Measurements on undoped LaLuO3 (perovskite, Pnma) find an optical gap of 5.6 eV. Calculations on an Y-on-Lu substitution (Y_Lu) in perovskite lanthanum lutetium oxide (1-in-8 replacement) with DD-RSH-CAM yield a calculated widest gap near the Fermi level of 7.697 eV and a calculated gap between filled and empty levels of 7.697 eV.
With HSE06, we obtain for a Zn-on-Hg substitution (Zn_Hg) in orthorhombic ordered Mg0.75Hg0.25Se (Pmn21, No. 31) (1-in-4 replacement) a calculated widest gap near the Fermi level of 2.672 eV and a calculated gap between filled and empty levels of 2.672 eV.
With HSE06, we obtain for a Cu-on-Zn substitution (Cu_Zn) in monoclinic ordered Mg0.4Cd0.4Zn0.2S (Cm, No. 8) (1-in-5 replacement) a calculated widest gap near the Fermi level of 1.591 eV, a calculated gap between filled and empty levels of 1.378 eV, a net spin moment of the cell of 1 μB and a largest spin moment on one atom of 0.571 μB.
With PBEsol, we obtain for a Se-on-Cl substitution (Se_Cl) in tetragonal EuFCl (P4/nmm, No. 129) (1-in-8 replacement) a calculated widest gap near the Fermi level of 0.836 eV and a calculated gap between filled and empty levels of 0.000 eV.
Calculations on neutral Te on the S site (Te_S) (next to 2 Cd and 2 Hg) in monoclinic ordered Cd0.5Hg0.5S0.5Te0.5 (Pm, No. 6) (cell size N_atoms = 24) with HSEsol+SOC yield a calculated widest gap near the Fermi level of 0.283 eV and a calculated gap between filled and empty levels of 0.283 eV.
Calculations on a Hg-on-Zn substitution (Hg_Zn) in stannite copper zinc tin sulphide (1-in-4 replacement) with HSE06 yield a calculated widest gap near the Fermi level of 1.107 eV and a calculated gap between filled and empty levels of 1.107 eV.
Calculations on neutral P on the In site (P_In) in monoclinic Ga2InP2Sb (Cm, No. 8) (cell size N_atoms = 36) with HSE06 yield a calculated widest gap near the Fermi level of 0.474 eV and a calculated gap between filled and empty levels of 0.474 eV.
Measurements on undoped CuAlTe2 (I-42d) find a band gap of 2.06 eV (approximate). With optB88-vdW, we obtain for a Ge-on-Te substitution (Ge_Te) in chalcopyrite copper aluminium ditelluride (25% Ge-doped) a calculated widest gap near the Fermi level of 0.568 eV and a calculated gap between filled and empty levels of 0.568 eV.
Calculations on a Sb-on-Se substitution (Sb_Se) (site 3 of 3) in rhombohedral ZnCd5S3Se3 (R3, No. 146) (1-in-12 replacement) with HSE06 yield a calculated widest gap near the Fermi level of 0.583 eV, a net spin moment of the cell of 1 μB and a largest spin moment on one atom of 0.375 μB.
As measured, undoped Cd2P3I (C2/c) has a band gap of 1.74 eV (powder). With HSE06, we obtain for Te substituting for I in Cd2P3I (C2/c) (1 in 6) a calculated widest gap near the Fermi level of 1.620 eV and a calculated gap between filled and empty levels of 0.000 eV.
With HSE06, we obtain for a Ta-on-Si substitution (Ta_Si) (site 3 of 4) in trigonal HfSi2C3 (P3m1, No. 156) (1-in-16 replacement) a calculated widest gap near the Fermi level of 1.546 eV, a calculated gap between filled and empty levels of 0.264 eV, a net spin moment of the cell of 1 μB and a largest spin moment on one atom of 0.154 μB.
Calculations on GaAl4N5 (Cm) with LDA yield a calculated widest gap near the Fermi level of 3.190 eV and a calculated gap between filled and empty levels of 3.190 eV.
With HSE06, we obtain for a sheet of GeAsSe a calculated widest gap near the Fermi level of 1.519 eV and a calculated gap between filled and empty levels of 1.519 eV.
With r2SCAN, we obtain for a Sc-on-Ta substitution (Sc_Ta) (site 1 of 2) in hexagonal Ta4SrO11 (P6322, No. 182) (1-in-8 replacement) a calculated widest gap near the Fermi level of 4.224 eV and a calculated gap between filled and empty levels of 0.000 eV.
Calculations on Pb2CdS2Se (I4/mmm) with HSE06 yield a calculated widest gap near the Fermi level of 0.618 eV and a calculated gap between filled and empty levels of 0.618 eV.
Calculations on a Sn-on-Bi substitution (Sn_Bi) in orthorhombic BiLiCs2 (Cmcm, No. 63) (1-in-8 replacement) with evGW0@r2SCAN (remark: doubtful: the step to a band edge, which was taken from another method's bands, may not hold here) yield a calculated widest gap near the Fermi level of 0.818 eV and a calculated gap between filled and empty levels of 0.818 eV.
Calculations on a Sb-on-Bi substitution (Sb_Bi) in monoclinic BiCaS2Cl (C2/m, No. 12) (1-in-6 replacement) with RS-DDH yield a calculated widest gap near the Fermi level of 3.054 eV and a calculated gap between filled and empty levels of 3.054 eV.
Calculations on orthorhombic ZnBeI4 (I222, No. 23) with rVV10 yield a calculated widest gap near the Fermi level of 2.583 eV and a calculated gap between filled and empty levels of 2.583 eV.
With HSE12, we obtain for a neutral vacant O site (Va_O) (site 3 of 6) in rhombohedral GaZn3ScO6 (R3m, No. 160) (cell size N_atoms = 33) a calculated widest gap near the Fermi level of 2.087 eV and a calculated gap between filled and empty levels of 2.087 eV.
Calculations on monoclinic PdMnO4 (P21/c, No. 14) with HSE12s yield a calculated widest gap near the Fermi level of 1.725 eV, a calculated gap between filled and empty levels of 1.725 eV and a largest spin moment on one atom of 2.754 μB.
Calculations on monoclinic Y2C3N6 (C2/m, No. 12) with DD-r2SCANH yield a calculated widest gap near the Fermi level of 4.423 eV and a calculated gap between filled and empty levels of 4.423 eV.
Experimentally, undoped Cu2ZnGeS4 (stannite, I-42m) has a band gap of 2.25 eV (300 K, direct). Calculations on a Co-on-Ge substitution (Co_Ge) in stannite CZGeS (1-in-4 replacement) with HSE06 (remark: doubtful: the moment doesn't fit the electron count, so bands are partly filled on this k-mesh) yield a calculated widest gap near the Fermi level of 1.411 eV, a calculated gap between filled and empty levels of 0.000 eV, a net spin moment of the cell of 2.75 μB and a largest spin moment on one atom of 2.384 μB.
With HSE06, we obtain for Tl5HgNb2S8 (C2) (middle pair) a calculated widest gap near the Fermi level of 1.983 eV and a calculated gap between filled and empty levels of 1.983 eV.
With r2SCAN-L, we obtain for a Te-on-S substitution (Te_S) (site 2 of 6) in trigonal Cd5MgS6 (P3m1, No. 156) (1-in-18 replacement) a calculated widest gap near the Fermi level of 1.351 eV and a calculated gap between filled and empty levels of 1.351 eV.
With r2SCAN, we obtain for an atomically thin sheet of Bi5SbS3Te6 a calculated widest gap near the Fermi level of 0.932 eV and a calculated gap between filled and empty levels of 0.932 eV.
With HSE06, we obtain for a Te-on-W substitution (Te_W) in scheelite strontium tungsten oxide (I41/a, No. 88) (1-in-10 replacement) a calculated widest gap near the Fermi level of 5.370 eV and a calculated gap between filled and empty levels of 5.370 eV.
With HSE06, we obtain for tetragonal ordered In0.4Ga0.2Al0.4As (I-4m2, No. 119) a calculated widest gap near the Fermi level of 1.287 eV and a calculated gap between filled and empty levels of 1.287 eV.
Measurements on undoped ScRbSe2O6 (P63mc) find an optical gap of 4.9 eV (298 K, UV-vis diffuse reflectance). With r2SCAN+rVV10, we obtain for a F-on-O substitution (F_O) (4-fold site) in hexagonal ScRbSe2O6 (P63mc, No. 186) (1-in-24 replacement) (remark: doubtful) a calculated widest gap near the Fermi level of 1.706 eV.
With DD-r2SCANH, we obtain for rhombohedral RhCs3F6 (R-3, No. 148) a calculated widest gap near the Fermi level of 7.683 eV and a calculated gap between filled and empty levels of 7.683 eV.
With PBEsol, we obtain for BaGeOsO6 (P312) a calculated widest gap near the Fermi level of 1.134 eV and a calculated gap between filled and empty levels of 0.000 eV.
With WC, we obtain for monoclinic Al2Ga4InN7 (Cm, No. 8) a calculated widest gap near the Fermi level of 1.022 eV and a calculated gap between filled and empty levels of 1.022 eV.
With TASK, we obtain for a neutral vacant Fr site (Va_Fr) in cubic MnFrF3 (Pm-3m, No. 221) (cell size N_atoms = 30) a calculated widest gap near the Fermi level of 5.507 eV and a calculated gap between filled and empty levels of 0.000 eV.